Simulation summary

Within HSE06 hybrid DFT, the (100) tetragonal BaIn2Te4 surface in I422 (8.5 Å film) is found to have an avg. NN distance r_NN of 2.910 Å, a film thickness (nucleus to nucleus) of 7.532 Å and a minimum distance between any two atoms of 2.794 Å. tetragonal SrAuCuGe2 in I-4m2 was studied in r2SCAN meta-GGA, where its cell parameter a equals 4.377 Å, its c-axis lattice parameter equals 10.43 Å, its calculated density equals 8.203 g cm⁻³, its avg. NN distance r_NN equals 2.711 Å and its minimum distance between any two atoms equals 2.540 Å. Within DFT (PBEsol), Gd3Cu3Sb4 in I-43d is found to have a cell parameter a of 9.496 Å. monoclinic SnGe3 in C2 was studied in r2SCAN meta-GGA, where its average volume per atom equals 25.7 Å³ per atom. The (110) surface of TiTa2NbC4 in P4mm (4.4 Å film) was studied in PET-OMAD-S (machine-learned potential), where its specific surface energy equals 1.84 J/m2. Within DFT-LDA, Bi substituting for Te (4-fold site) in Sc4GeTe4 in C2/m (1 in 24) (remark: doubtful: it includes the strain energy of another functional's geometry) is found to have an energy of substitution of 1.85 eV. the (001) triclinic SrCuO4 surface in P-1 (12.2 Å film) was studied in LDA+U, where its E_vac − E_F equals 4.96 eV. Within HSEsol, the (001) orthorhombic La2PdAs surface in Cmcm (8.7 Å film) is found to have an electronic density of states near the Fermi level (within about 0.2 eV) of 0.669 states/eV per atom. Within MEAM (force field), L12 PtCu3 is found to have an average volume per atom of 12.7 Å³ per atom. the (010) orthorhombic Rb2CuVS4 surface in Fddd (16.6 Å film) was studied in r2SCAN meta-GGA, where its specific surface energy equals 0.30 J/m2. A neutral Ta-on-Ni antisite in TaRhNi4 in F-43m (24-atom cell) was studied in r2SCAN meta-GGA, where its average outward breathing displacement of the defect's nearest neighbours equals 0.030 Å and its max. displacement of host atoms equals 0.154 Å. hexagonal FeGe in P6/mmm was studied in PBEsol+SOC, where its net magnetic moment μ equals 0.64 μB/atom. Experimentally, FeGe (cubic B20, P213) has a saturation moment per atom of 0.5 μB. Within rev-vdW-DF2, GeP in P-3m1 is found to have an average volume per atom of 20.4 Å³ per atom. In experiments on GeP (C2/m), the volume is 20.75 Å³/atom (90 K, diffraction). Within DFT-LDA, monoclinic YNbSe4 in C2/c is found to have an electronic density of states near the Fermi level (within about 0.4 eV) of 0.140 states/eV per atom. Within HSE06 hybrid DFT, the (110) surface of MnFe4PtNi4 in P4mm (5.4 Å film) is found to have an electronic density of states near the Fermi level (within about 0.2 eV) of 0.257 states/eV per atom, a DOS spin polarization near E_F of -5.96 % and a largest atomic spin magnetic moment of 4.376 μ_B. Within HSE06 hybrid DFT, Cd substituting for Ga in Y4PdAg2Ga in R-3m (1 in 4) is found to have an electronic density of states near the Fermi level (within about 0.4 eV) of 0.528 states/eV per atom. A lithium-on-copper substitution (LiCu) in tetragonal Mg4CuO5 in I4/mmm (1 in 5) was studied in r2SCAN meta-GGA, where its electronic density of states near the Fermi level (within about 0.4 eV) equals 0.070 states/eV per atom, its DOS spin polarization near E_F equals -86.08 %, its M_tot per cell equals 5 μ_B and its largest atomic spin magnetic moment equals 0.764 μ_B. Within SevenNet-0 (machine-learned potential), rhombohedral CsO3Cl in R3m is found to have an average volume per atom of 21.4 Å³ per atom. Experiment gives it a volume of 19.67 Å³/atom (298 K, diffraction). VPtGa in I4mm was studied in DFT-LDA (remark: doubtful: it includes the strain energy of another functional's geometry), where its heat of formation equals -0.46 eV atom⁻¹. tetragonal Cs2RuCl2Br4 in I4/mmm was studied in HSE06 hybrid DFT (remark: doubtful), where its theoretical width of the largest electronic gap close to E_F equals 1.553 eV and its theoretical energy gap between occupied and unoccupied states equals 1.553 eV. the (010) orthorhombic Sc6Ir5Pt surface in Cmmm (13.3 Å film) was studied in PET-OMAD-S (machine-learned potential), where its specific surface energy equals 1.89 J/m2. Within HSE06+D3(BJ), tetragonal ThNAt in P4/nmm is found to have a theoretical width of the largest electronic gap close to E_F of 3.554 eV and a theoretical energy gap between occupied and unoccupied states of 3.554 eV. Within TM, the (110) cubic HfPtCuIn surface in F-43m (9.1 Å film) (remark: doubtful) is found to have an electronic density of states near the Fermi level (within about 0.2 eV) of 0.555 states/eV per atom. Within DFT (PBEsol), a phosphorus-on-nitrogen substitution (PN) in cubic CeN in Fm-3m (6.25% P) is found to have a cell parameter a of 5.036 Å, an average bond length at the dopant site (6 nearest neighbors) of 2.662 Å and a lattice volume change on a per-atom basis of 2.859 %.